DFT results

beta-BiB3O6 (P21/c), no spin | DFT-r2SCAN | V/N: 10.8 Å3/atom [observed: BiB3O6 (C2): volume = 11.13 Å³/atom (diffraction)]
Pb5Ba2Te2 (001) surface (P4/nmm) | r²SCAN+rVV10 | surface formation energy: 0.23 J/m2
Bi6PbS4 (R-3m) | DFT-r2SCAN | modulus of elasticity in shear: 15 GPa | Young's modulus E: 39 GPa
cubic BAs (F-43m) | DFT-HSE06 | calculated minimum direct energy gap: 4.11 eV | calculated fundamental gap including spin–orbit effects: 1.76 eV [observed: smallest direct gap = 4.12 eV (zinc blende, 300 K, spectroscopic ellipsometry), band gap = 1.82 eV (zincblende)]
SiC3 (Pnnm) | r²SCAN+rVV10 | bulk modulus B: 229 GPa
GaZn2Nb (P4_2/mmc) | phonons alone in r²SCAN, at 300 K | conduction-electron mean free path at 300 K calculated with r2SCAN plus any correction for spin-orbit interaction: 24.9 nm | phonon contribution to the electrical resistivity at 300 K: 7.16 micro-ohm cm
AuAg2Na3S3 (Cmcm) | DFT-r2SCAN | high-frequency dielectric constant: 4.02 | lowest zone-centre optical mode frequency: 25 cm⁻¹ | highest zone-centre phonon wavenumber with the longitudinal-optical (LO) correction: 354 cm⁻¹
AlCu2Yb (P6_3/mmc) | DFT-r2SCAN | net magnetic moment μ: 0.00 μB per atom
zinc-blende GaAs, temperature: 300, bands: hse06, carriers: electrons, doping: 18 | AMSET (r²SCAN's bands fitted to HSE06's, without spin-orbit coupling) | μe (AMSET, 300 K): 6008 cm²/(V s) | electron mobility μe at 300 K along the second-highest-mobility axis (AMSET): 6008 cm²/(V s) | ratio of POP to total scattering rate for electrons in the pristine crystal at T = 300 K: 87 % | intrinsic electron–polar-phonon scattering rate at 300 K: 3.7 per ps | carrier mobility at 300 K for n-type doping of 10¹⁸ cm⁻³, calculated with AMSET: 2938 cm²/(V s) | conductivity from AMSET for 10¹⁸ cm⁻³ electron doping at 300 K: 471 S/cm [observed: electron mobility = 8500 cm²/(V s) (ZnS type)]
Th3Sc2Be3O12 (Ia-3d) | DFT-r2SCAN | net magnetic moment μ: 0.00 μB per atom
GaPd5Br2 (I4/mmm) | DFT-r2SCAN | net magnetic moment μ: 0.00 μB per atom
Sc2Tb2BaLi2Te6 (R-3m) | r²SCAN, for the best-conducting or the mean polarisation (remark: above a zero of ε1 at 1.75 eV that is too damped to count) | energy of the lowest-lying plasmon mode for the most conducting or the mean polarization: 14.22 eV
NaTaW2Si6N12 (P63/mcm), temperature: 300 | DFT-r2SCAN | relative weight of four-phonon processes in the scattering of heat-conducting phonons at 300 K (r2SCAN Boltzmann transport): 6.6 % | MFP below which phonons contribute 50% of κ_lat at 300 K (r²SCAN, BTE): 108.0 nm
GeSiH3 (C2/m) | r²SCAN+rVV10 | enthalpy of formation: 0.06 eV atom⁻¹
SnCdSe3 (C222_1) | r²SCAN+rVV10 | enthalpy of formation: -0.52 eV atom⁻¹
Tm3As2S3 (I4/mmm), wavelength: 1064, thickness: 10 | r²SCAN, from the optical spectrum | conduction-electron plasma energy: 5.30 eV
AlBO3 (Cc) | DFT-r2SCAN | r2SCAN electronic dielectric constant: 2.64
CdSiSb2 (I-42d) | DFT-HSE06 | calculated minimum direct energy gap: 0.94 eV
monoclinic WO3 (P2_1/c) | r²SCAN+U | bulk modulus B: 41 GPa [observed: bulk modulus = 27 GPa]
CdIn2SnN4 (Pmn21) | r²SCAN+rVV10 | bulk modulus B: 140 GPa
GeIrTe (P213), (210) surface | r²SCAN+rVV10 | electron work function: 4.62 eV
MgNbB4 (P6/mmm) | DFT-r2SCAN | bulk modulus B: 203 GPa
ZnSi2PN5 (Cmc21), (110) surface | DFT-r2SCAN | ionization potential: 5.92 eV
Cu26OTe20 (Pm) | DFT-r2SCAN | net magnetic moment μ: 0.00 μB per atom